First-principles data

Within PBEsol, a neutral W_Ge center in WGe2 [I4/mmm] (27 atoms per supercell) is found to have an average nearest-neighbor outward relaxation at the defect site of -0.022 Å and a maximum atomic displacement in the host lattice of 0.085 Å.

Ir2AlSi2 [P-3m1] was studied in PBEsol, where its cell parameter a equals 4.126 Å, its unit cell dimension c equals 4.975 Å, its density equals 10.59 g/cc, its avg. NN distance rNN equals 2.408 Å and its shortest interatomic distance d_min equals 2.375 Å.

The (10-10) surface of CrTaC2 [R-3m] (3.6 Å film) was studied in PBEsol, where its WF equals 4.26 eV.

SnSi11 [P3m1] was studied in r²SCAN, where its computed occupied-unoccupied gap equals 0.027 eV.

Within PBEsol0, a neutral O_i center in ordered Zr0.25Ti0.75O2 [Cm] (48 atoms per supercell) is found to have a computed widest band gap in the vicinity of the Fermi level of 4.687 eV and a computed occupied-unoccupied gap of 4.687 eV.

A (100) thin film of Na2Au3 (about 7 Å thick, with nickel in place of the outermost gold) was studied in PBE, where its net magnetic moment μ equals 0.30 μ_B/atom.

A P_Te center (site 3 of 3) in ordered Mg0.5Zn0.5Se0.25Te0.75 [Pm] (+2% biaxial strain in the (001) plane ({0001} of the parent hexagonal lattice), 1 in 12 substituted) was studied in PBEsol+D3 (remark: doubtful: it includes the strain energy of another functional's geometry), where its ΔE_sub equals 1.64 eV.

Within PBEsol, rock-salt ZnO [Fm-3m] is found to have a volume per atom of 9.7 A^3/atom. Experimentally, ZnO (P63mc) has a volume of 11.90 Å³/atom (293 K, diffraction).

A (001) slab of rock-salt BaSe (9.8 Å thick film) was studied in PBEsol, where its electron affinity (EA) equals 2.45 eV. In the lab, BaSe (cubic, Fm-3m) shows an electron affinity of 0.95 eV (298 K).

V4Co2Ni2SiGe3 [Fmm2] was studied in PBE, where its maximum local spin moment equals 0.553 μB and its mixing enthalpy with respect to P-4m2 V2CoNiSi2 and P-4m2 V2CoNiGe2 equals -0.406 meV per atom.

The (0001) surface of hcp Co [P63/mmc] (9.9 Å film) was studied in PBEsol, where its net magnetic moment μ equals 1.64 μ_B/atom.

Within PET-OMat-S (machine-learned potential), a Zr_Sn center in a sheet of SnSe2 (1 out of 12) is found to have a ΔE_sub of -2.56 eV.